First-principles data

GaAlP2 [P2/m] | DFT (r2SCAN) (remark: without LO-TO splitting) | ω_max(Γ) 470 1/cm
PdRuF₆ [No. 148], (0001) plane strained biaxially by -0.5% | DFT-PBEsol (remark: without LO-TO splitting) | ω_max(Γ) 556 1/cm
CsSrCO3F [P-6m2], -0.75% biaxial strain in the (11-20) plane | r2SCAN+D3(BJ)-ATM (remark: without LO-TO splitting) | ω_max(Γ) 1456 1/cm
ordered Cd₀.₂Zn₀.₈Se₀.₈Te₀.₂ [No. 160], (112̄0) plane strained biaxially by +1.6% | SevenNet-l3i5 (machine-learned potential) (remark: without LO-TO splitting) | ω_max(Γ) 203 1/cm
Ga2AlN3 [I-4m2], +0.8% uniaxial strain along [110] | DFT-PBEsol (remark: without LO-TO splitting) | ω_max(Γ) 729 1/cm
KScS₂ [No. 164] | DFT (LDA) (remark: without LO-TO splitting) | ω_max(Γ) 350 1/cm
Pd3AgCu2 [P-3m1] | DFT-PBEsol (remark: without LO-TO splitting) | ω_max(Γ) 251 1/cm
AgAl₂O₃I [No. 8] | SevenNet-0 (machine-learned potential) (remark: doubtful: it relaxed to a cell whose proportions differ from the given one's by over 8%; without LO-TO splitting) | ω_max(Γ) 858 1/cm
SrAuSF [No. 129] | DFT-PBEsol (remark: without LO-TO splitting) | ω_max(Γ) 301 1/cm
MnPbAl₂ [No. 139] | DFT (r2SCAN) (remark: without LO-TO splitting) | ω_max(Γ) 233 1/cm
ordered NiSn₁.₂₅Ge₀.₇₅ [No. 215] | hybrid DFT (HSE06) (remark: without LO-TO splitting) | ω_max(Γ) 218 1/cm
MoPt2 [Immm] | DFT (r2SCAN) (remark: without LO-TO splitting) | ω_max(Γ) 181 1/cm
ordered Hf₀.₅Zr₀.₅SeTe [No. 8], (100) plane strained biaxially by -1.5% | rVV10 (remark: without LO-TO splitting) | ω_max(Γ) 222 1/cm
defect chalcopyrite MnGa₂Se₄, -3.6% equibiaxial strain in (001), other strain components zero | hybrid DFT (HSE06) (remark: without LO-TO splitting) | ω_max(Γ) 270 1/cm [lab value: unstrained MnGa2Se4 (I-4): highest zone-centre phonon = 255.3 cm⁻¹ (single crystal, 295 K, polarised Raman)]
Ca₂ScRuO₆ [No. 225] | DFT (r2SCAN) (remark: not the ground state; without LO-TO splitting) | ω_max(Γ) 878 1/cm
Zn₆Se₅O [No. 6], at the lattice parameters of Zn₆S₅O | DFT-PBEsol (remark: without LO-TO splitting) | ω_max(Γ) 518 1/cm
Cd2Ge2AsP3 [C2], +2% uniaxial strain along [100] | DFT (r2SCAN) (remark: without LO-TO splitting) | ω_max(Γ) 365 1/cm
TaS₂ [No. 166] | HSE06+D3(BJ) (remark: without LO-TO splitting) | ω_max(Γ) 404 1/cm [lab value: TaS2 (2H, P63/mmc): highest zone-centre phonon = 404 cm⁻¹ (single crystal, 300 K, Raman spectroscopy)]
ScGeSe₃ [No. 36], (010) plane strained biaxially by +1% | r2SCAN+rVV10 (remark: without LO-TO splitting) | ω_max(Γ) 280 1/cm
Ba₂ZnO₂I₂ [No. 12] | PET-MAD-S 1.6 (machine-learned potential) (remark: without LO-TO splitting) | ω_max(Γ) 655 1/cm
Ge5Sn3C6 [Cm] | PET-MAD-S 1.6 (machine-learned potential) (remark: without LO-TO splitting) | ω_max(Γ) 1232 1/cm
BSe [No. 42] | DFT (LDA) (remark: without LO-TO splitting) | ω_max(Γ) 1004 1/cm
MoPt [No. 38] | DFT (r2SCAN) (remark: without LO-TO splitting) | ω_max(Γ) 224 1/cm
GdGaO₃ [No. 167], at the lattice parameters of GdAlO₃ | hybrid DFT (HSE06) (remark: without LO-TO splitting) | ω_max(Γ) 841 1/cm